DFT results

Task: estimate the optB86b-vdW result for 1T-niobium ditelluride.
Answer: V/N 26.4 Å³ per atom
In the lab, NbTe2 (C2/m) shows a volume of 26.20 Å³/atom (diffraction).

Task: estimate the r2SCAN result for trigonal Hf₅CO₈ (space group P-3m1, trigonal).
Answer: V/N 11.1 Å³ per atom

Task: estimate the HSE06+D3 result for tetragonal YIn₃N₄ (space group I-42m, tetragonal).
Answer: V/N 15.7 Å³ per atom

Task: estimate the r2SCAN result for Y4Hf3O12 (space group P-1).
Answer: V/N 13.1 Å³ per atom

Q: What does r2SCAN give for tetragonal Sc₂InGa₂ (space group P4/mbm, tetragonal)?
A: The V/N is 19.8 Å³ per atom.

Task: estimate the HSE06 result for KCuSe (space group P63/mmc).
Answer: V/N 24.6 Å³ per atom
Measurements on KCuSe (P63/mmc) find a volume of 24.06 Å³/atom (diffraction).

Task: estimate the r2SCAN+rVV10 result for orthorhombic Ra₂InSb₂F (space group P2₁2₁2₁, orthorhombic).
Answer: V/N 33.5 Å³ per atom

Q: What does r2SCAN give for Sc5Te4Se4 (space group P-1)?
A: The V/N is 27.8 Å³ per atom.

Task: estimate the r2SCAN result for cubic Fe₃CoRh₄ (space group Im-3m, cubic).
Answer: V/N 13.3 Å³ per atom

Q: What does HSE06 give for Mg6SnO8 (space group Fm-3m)?
A: The V/N is 10.4 Å³ per atom.

Task: estimate the r2SCAN+rVV10 result for ilmenite NaBiO3 (space group R-3).
Answer: V/N 14.0 Å³ per atom
In the lab, NaBiO3 (R-3) shows a volume of 14.30 Å³/atom (diffraction).

Q: What does r2SCAN give for monoclinic scandium tantalate (ScTaO₄) (space group P2₁/c, monoclinic)?
A: The V/N is 11.9 Å³ per atom.